First-principles data

[PET-OMat-S (machine-learned potential)] ZrSc₂Ba (P6̄m2) (remark: without LO-TO splitting): top zone-centre optical mode = 190 1/cm
[LDA] wurtzite gallium arsenide (P6₃mc) (remark: without LO-TO splitting): top zone-centre optical mode = 274 1/cm; vs observed: GaAs (P63mc): highest zone-centre phonon 267 cm⁻¹ (nanostructure, Raman scattering at room temperature)